compound & symmetry & system & method & remark & result & lab value \\
\hline
BeCu2SnSe4 & I-4 & Ni substituting for Cu (site 1 of 2), 1 in 8 & DFT (r2SCAN) & - & calculated widest gap near the Fermi level 0.217 eV; calculated gap between filled and empty levels 0.217 eV & - \\
In4Ga2P5As & Cm & - & hybrid DFT (HSE06) & - & calculated widest gap near the Fermi level 1.417 eV; calculated gap between filled and empty levels 1.417 eV & - \\
Na3Sr2CaSb2Bi & Amm2 & neutral Na vacancy (site 2 of 2), 36-atom cell & r2SCAN+rVV10 & - & calculated widest gap near the Fermi level 1.117 eV; calculated gap between filled and empty levels 0.000 eV & - \\
vacancy-ordered double perovskite PtCs2I6 & - & neutral I vacancy, 36-atom cell & hybrid DFT (HSE06) & - & calculated widest gap near the Fermi level 1.021 eV; calculated gap between filled and empty levels 1.021 eV; net spin moment of the cell 1 μB; largest spin moment on one atom 0.400 μB & undoped PtCs2I6 (Fm-3m): optical gap = 1.3 eV (powder, UV-vis-NIR with integrating sphere) \\
Sc4C3 & I-43d & Mo incorporated on the Sc sublattice, 1 in 16 & hybrid DFT (HSE06) & - & calculated widest gap near the Fermi level 0.320 eV; calculated gap between filled and empty levels 0.000 eV & - \\
PdK5O2I & P4/mmm & neutral O vacancy, 36-atom cell & hybrid DFT (HSE06) & - & calculated widest gap near the Fermi level 0.904 eV; calculated gap between filled and empty levels 0.476 eV & - \\
LaY2Lu3O9 & Cm & - & optB88-vdW & - & calculated widest gap near the Fermi level 3.669 eV; calculated gap between filled and empty levels 3.669 eV & - \\
Na2HSI & P-1 & - & DD-RSH-CAM & - & calculated widest gap near the Fermi level 5.845 eV; calculated gap between filled and empty levels 5.845 eV & - \\
TiSn2O4 & P4_2/mbc & Br incorporated on the O sublattice (next to 1 Sn and 2 Ti), 1 in 16 & hybrid DFT (HSE06) & - & calculated widest gap near the Fermi level 1.512 eV; calculated gap between filled and empty levels 1.512 eV; net spin moment of the cell 1 μB; largest spin moment on one atom 0.360 μB & undoped TiSn2O4 (P42/mbc): band gap = 1.5 eV (powder, surface photovoltage spectroscopy) \\
InAgFr2Cl6 & Fm-3m & - & hybrid DFT (HSE06) & - & calculated widest gap near the Fermi level 2.454 eV; calculated gap between filled and empty levels 2.454 eV & - \\
ordered Hf0.5Zr0.5SSe & - & Bi incorporated on the Se sublattice (site 1 of 4) in a sheet, 1 in 12 & DFT (r2SCAN) & - & calculated widest gap near the Fermi level 0.493 eV; calculated gap between filled and empty levels 0.000 eV & - \\
Li5ReN4 & Pmmn & Tc substituting for Re, 1 in 4 & hybrid DFT (HSE06) & - & calculated widest gap near the Fermi level 3.710 eV; calculated gap between filled and empty levels 3.710 eV & - \\
Th2NBiO & I-4m2 & - & DFT (r2SCAN) & - & calculated widest gap near the Fermi level 0.686 eV; calculated gap between filled and empty levels 0.686 eV & - \\
anti-bixbyite Zn3N2 & - & Cu incorporated on the Zn sublattice, 1 in 24 & hybrid DFT (HSE06) & - & calculated widest gap near the Fermi level 0.886 eV; calculated gap between filled and empty levels 0.000 eV & Zn3N2 (cubic anti-bixbyite, Ia-3): optical gap = 1.31 eV (film, optical transmittance and reflectance) \\
RhKTe2 & P-3m1 & Co incorporated on the Rh sublattice, 1 in 9 & DFT (r2SCAN) & - & calculated widest gap near the Fermi level 0.655 eV; calculated gap between filled and empty levels 0.655 eV & - \\
ordered In0.4Al0.6P0.2Sb0.8 & Imm2 & neutral P on the Sb site (site 1 of 4), 50-atom cell & HSEsol & - & calculated widest gap near the Fermi level 0.912 eV; calculated gap between filled and empty levels 0.912 eV & - \\
BaGeAs2O8 & C2/m & neutral interstitial Ge, 36-atom cell & hybrid DFT (HSE06) & - & calculated widest gap near the Fermi level 3.347 eV; calculated gap between filled and empty levels 3.347 eV & - \\
AlIn2P3 & P3m1 & - & DFT-LDA & - & calculated widest gap near the Fermi level 0.956 eV; calculated gap between filled and empty levels 0.956 eV & - \\
Al3Ga4As7 & P1 & neutral interstitial As, 42-atom cell & r2SCAN+D3(BJ) & - & calculated widest gap near the Fermi level 1.076 eV; calculated gap between filled and empty levels 0.000 eV & - \\
Cd3HgS3Te & Pmm2 & P substituting for S (site 2 of 3), 1 in 12 & DD-RSH-CAM & doubtful: the k-mesh, or the interpolation on it, may be too coarse & calculated widest gap near the Fermi level 0.426 eV; net spin moment of the cell 1 μB; largest spin moment on one atom 0.165 μB & - \\
ordered MgGeP0.5As1.5 & C2 & Sn incorporated on the Ge sublattice, 1 in 8 & DFT-LDA & - & calculated widest gap near the Fermi level 0.788 eV; calculated gap between filled and empty levels 0.788 eV & - \\
SnSi5C6 & C222 & B incorporated on the C sublattice (next to 4 Si), 1 in 12 & GFN1-xTB (tight binding) & - & calculated widest gap near the Fermi level 1.364 eV; calculated gap between filled and empty levels 0.000 eV & - \\
ordered Sr0.75Ca0.25HfO3 & Pm & - & B3LYP & - & calculated widest gap near the Fermi level 6.180 eV; calculated gap between filled and empty levels 6.180 eV & - \\
NbCu2KSe4 & Pm & Sb incorporated on the Se sublattice (next to 1 Cu and 1 Nb), 1 in 16 & hybrid DFT (HSE06) & - & calculated widest gap near the Fermi level 0.986 eV; calculated gap between filled and empty levels 0.986 eV; net spin moment of the cell 1 μB; largest spin moment on one atom 0.286 μB & - \\
WBaO4 & C2/c & Ge incorporated on the W sublattice, 1 in 4 & DD-RSH-CAM & doubtful & calculated widest gap near the Fermi level 5.082 eV & - \\
PtLaI & - & S incorporated on the I sublattice in a sheet, 1 in 8 & hybrid DFT (HSE06) & - & calculated widest gap near the Fermi level 0.899 eV; calculated gap between filled and empty levels 0.000 eV & - \\
NbLiTe2 & P6_3/mmc & Zr incorporated on the Nb sublattice, 1 in 8 & hybrid DFT (HSE06) & - & calculated widest gap near the Fermi level 0.630 eV; calculated gap between filled and empty levels 0.000 eV & - \\
In3As2Sb & P63mc & - & SCAN0 & - & calculated widest gap near the Fermi level 0.374 eV; calculated gap between filled and empty levels 0.374 eV & - \\
Sn4Ge2S3Te3 & Pm & - & HISS & - & calculated widest gap near the Fermi level 0.504 eV; calculated gap between filled and empty levels 0.504 eV & - \\
AgBC4N4 & P-43m & Ca incorporated on the Ag sublattice, 1 in 4 & WC & - & calculated widest gap near the Fermi level 3.824 eV; calculated gap between filled and empty levels 0.000 eV & - \\
Au4Tl2S3 & Pmmn & - & hybrid DFT (HSE06) & - & calculated widest gap near the Fermi level 1.747 eV; calculated gap between filled and empty levels 1.747 eV & Au4Tl2S3 (phase not stated): band gap = 1.63 eV (direct) \\
Pt2SnS2Se4 & P3m1 & neutral S vacancy (next to 3 Sn), 36-atom cell & HSE06+D3(BJ) & - & calculated widest gap near the Fermi level 0.363 eV; calculated gap between filled and empty levels 0.363 eV & - \\